Calculated properties

compound, symmetry, expt., method, result
orthorhombic Zn4AlAsS4, Cmc21, -, r2SCAN, crystal density 4.03 g/cm3; cohesive energy 3.31 eV/atom
LiAlS2, I-42d, -, a fit to the RPA's screening (on r²SCAN's bands), reciprocal screening length 1.22 Å⁻¹
hexagonal RbKF2, P63/mmc, -, r²SCAN+rVV10, cell volume per atom 19.9 Å³ per atom
NaCu4Zn5Sn2, P4/mbm, -, r2SCAN, total magnetic moment per atom 0.00 μ_B/atom
orthorhombic SrMgO2, Pnma, -, HSE06, computed energy gap 5.25 eV
orthorhombic LaLuO3, Ibca, "LaLuO3 (Pnma): optical gap 5.6 eV (at an unstated temperature, on a single crystal)", HSE06, computed direct band gap 5.03 eV; computed band gap with SOC 5.00 eV; crystal density 7.48 g/cm3; energy above the lowest-energy combination of other phases 50 meV per atom
monoclinic Zn2BeTe3, Cc, -, r²SCAN+rVV10, K0 55 GPa
cubic Lu2Si2O7, Fd-3m, -, HSE06, total magnetic moment per atom 0.00 μ_B/atom
trigonal Na2Mo3F20, P-3, -, r²SCAN+U+rVV10, cell volume per atom 14.4 Å³ per atom
Sr7In3O2, Cmmm, -, r2SCAN, K0 40 GPa
orthorhombic GeNb2Mo4S12, Pnnm, -, r2SCAN, K0 56 GPa
rhombohedral Ca2CuGa3P4, R3m, -, r2SCAN, enthalpy of formation -0.79 eV/atom